| Crystal | Symmetry | Case | experiment | Method | Computed band gap [eV] |
|---|---|---|---|---|---|
| Cu4P3S4 | P-1 | on the lattice of Cu4P3Se4 | - | PBEsol+D3(BJ) | 1.00 |
| MnNiSi4 | P4/mmm | - | - | PBEsol+DMFT | 0.00 |
| zirconium germanate | C2/m | - | - | GW (G₀W₀@HSE06) | 6.46 |
| InGa2 | I4/mmm | +1% biaxial strain in the (001) plane | - | r2SCAN | 0.00 |
| NaLiZnS2 | Cm | lattice parameters set to NaLiMnS2 values | unstrained NaLiZnS2 (alloy, P-3m1): band gap 3.41 eV (UV-Vis transmission) | r2SCAN | 2.30 |
| CoIr2Pd3 | R32 | - | - | PBEsol | 0.00 |
| ZrNi4Sb | F-43m | - | - | HSE03 | 0.00 |
| Ca5Pb4Al | P4/mmm | external pressure of 0.5 GPa | - | HSE06 | 0.00 |
| β-GaSe | P63/mmc | - | band gap 2.0 eV | B3LYP | 2.18 |
| C10H4O2Se4 | P-1 | lattice parameters set to C10H4O2S4 values | - | LDA | 0.37 |
| SrZnGe2O6 | R-3 | - | - | WC | 2.87 |
| C18H8N4O2 | C2/m | - | - | SG4 | 1.37 |
| MgLaPd2 | R-3m | - | - | r2SCAN-L | 0.00 |
| C8H8Cl4 | P2_1/c | - | - | HSE06+D3 | 5.02 |
| HfH2S2 | C2/m | lattice parameters set to HfH2Se2 values | - | LDA | 1.47 |
| NbTiIr6 | P-6m2 | - | - | r2SCAN | 0.00 |
| Mg2LaTaO6 | R-3 | at 2.5 GPa | - | LDA | 4.25 |
| NaClF | I4/mmm | - | - | LDA | 1.74 |
| Ru7Ni3 | P-6m2 | - | - | SOGGA | 0.00 |
| ZrNiCuIn | F-43m | - | - | TPSS | 0.00 |
| AgInSnTe4 | I-4 | - | - | HSE06 | 1.37 |
| WAs | Cmcm | - | - | HSE06 | 0.00 |
| La5Ag4Sn | P4/mmm | +3.38% [110]/[001] shear strain | - | r2SCAN | 0.00 |
| CH7F5N6O2S | P-1 | external pressure of 2 GPa | - | RS-DDH | 6.88 |